DFT results

1. MnRh2In [P4/mmm]: SevenNet-0 (machine-learned potential) lowest optical phonon at the zone centre (negative if imaginary) 112.8 cm⁻¹
2. Zr₆GaP₂ [#189]: SevenNet-0 (machine-learned potential) lowest optical phonon at the zone centre (negative if imaginary) 79.62 cm⁻¹
3. Ga₂AlPAs₂ [#44], (010) in-plane biaxial strain of -3%, no out-of-plane cell relaxation: PBEsol lowest optical phonon at the zone centre (negative if imaginary) 66.22 cm⁻¹
4. Nb3Cr [P4/mmm]: SevenNet-l3i5 (machine-learned potential) lowest optical phonon at the zone centre (negative if imaginary) 73.35 cm⁻¹
5. BaSbAsO₆ [#149]: PBEsol lowest optical phonon at the zone centre (negative if imaginary) 93.92 cm⁻¹, mean electronic relative permittivity 3.557, long-wavelength refractive index (mean over directions) 1.886, birefringence (extraordinary less ordinary index) -0.146
6. InB2Al4N7 [R3m]: PET-MAD-S 1.6 (machine-learned potential) lowest optical phonon at the zone centre (negative if imaginary) 63.87 cm⁻¹
7. Sr₃ZnBi₂O₉ [#164]: SevenNet-0 (machine-learned potential) lowest optical phonon at the zone centre (negative if imaginary) -162.0 cm⁻¹
8. ordered Hf₀.₅Ti₀.₅O₂ [#113], biaxial ε_∥ = +1%, (001) plane: PBEsol (remark: doubtful) lowest optical phonon at the zone centre (negative if imaginary) 32.18 cm⁻¹
9. CaAuF₅ [#2]: PBEsol lowest optical phonon at the zone centre (negative if imaginary) 65.98 cm⁻¹, mean electronic relative permittivity 2.320, long-wavelength refractive index (mean over directions) 1.523
10. HfRh₆Sn [#123]: PET-OMat-S (machine-learned potential) lowest optical phonon at the zone centre (negative if imaginary) 100.7 cm⁻¹
11. NaPb₂F₅ [#139]: rev-vdW-DF2 lowest optical phonon at the zone centre (negative if imaginary) -94.24 cm⁻¹
12. CsKCa₂Sb₂ [#99]: PBEsol lowest optical phonon at the zone centre (negative if imaginary) 46.25 cm⁻¹, mean electronic relative permittivity 6.385, onset of strong absorption (10 per μm) 1.991 eV, reflectance at 589 nm 34.35 %, refractive index at 589 nm 3.714, extinction coefficient at 589 nm 0.638
13. Y₄Ta₂O₁₁ [#2]: SevenNet-0 (machine-learned potential) lowest optical phonon at the zone centre (negative if imaginary) 69.36 cm⁻¹
14. Mn₂O₃ [#148], biaxial ε_∥ = -3%, (0001) plane: r2SCAN lowest optical phonon at the zone centre (negative if imaginary) -57.40 cm⁻¹
15. RbCo₃O₆ [#12]: SevenNet-l3i5 (machine-learned potential) lowest optical phonon at the zone centre (negative if imaginary) 38.01 cm⁻¹
16. Sc₄As₂Se₃ [#12]: SevenNet-0 (machine-learned potential) lowest optical phonon at the zone centre (negative if imaginary) 76.41 cm⁻¹
17. IrCo₈ [#139]: PBEsol lowest optical phonon at the zone centre (negative if imaginary) 132.2 cm⁻¹
18. Mg₃BN₃ [#123], biaxial ε_∥ = -0.75%, (100) plane: PET-MAD-S 1.6 (machine-learned potential) lowest optical phonon at the zone centre (negative if imaginary) 153.8 cm⁻¹
19. C₁₈H₁₀Te₄ [#2], under an applied pressure of 1.5 GPa: r²SCAN+D3(BJ) lowest optical phonon at the zone centre (negative if imaginary) 38.17 cm⁻¹
20. Sb₂InSn [#123]: PET-OMAD-S (machine-learned potential) lowest optical phonon at the zone centre (negative if imaginary) 14.65 cm⁻¹
21. NaAuSe [Cmcm]: BEEF-vdW lowest optical phonon at the zone centre (negative if imaginary) 13.75 cm⁻¹
22. Ba₂Si₃O₈ [#4], biaxial ε_∥ = -0.75%, (001) plane: r2SCAN lowest optical phonon at the zone centre (negative if imaginary) 55.25 cm⁻¹, mean electronic relative permittivity 2.697, long-wavelength refractive index (mean over directions) 1.642; vs experiment: unstrained Ba2Si3O8 (P21/c): refractive index 1.617 (powder, at 656 nm, least principal value, immersion)
23. Ti3Mo [Imma]: EAM (force field) (remark: doubtful: it relaxed to a cell whose proportions differ from the given one's by over 8%) lowest optical phonon at the zone centre (negative if imaginary) 56.58 cm⁻¹
24. ordered In₀.₈₇₅Al₀.₁₂₅P [#38]: r²SCAN+D3(BJ) lowest optical phonon at the zone centre (negative if imaginary) 55.01 cm⁻¹, mean electronic relative permittivity 9.181, long-wavelength refractive index (mean over directions) 3.030